Formula	lab value	Method	Modulus of rigidity [GPa]	Young's modulus of elasticity [GPa]
open-framework elemental silicon (Si24)	Si (Fd-3m): shear modulus 66.2 GPa, Young's modulus 160 GPa (roughly)	DFT (r2SCAN)	52	130
rhombohedral potassium metaniobate	-	DFT (r2SCAN)	41.1	111